We ran HSE06@PBE on monoclinic ZrO2 (space group P21/c) (-1.5% (001) biaxial strain) and found that its theoretical band gap is 5.65 eV. Measurements on unstrained ZrO2 (P21/c) find a band gap of 5.5 eV.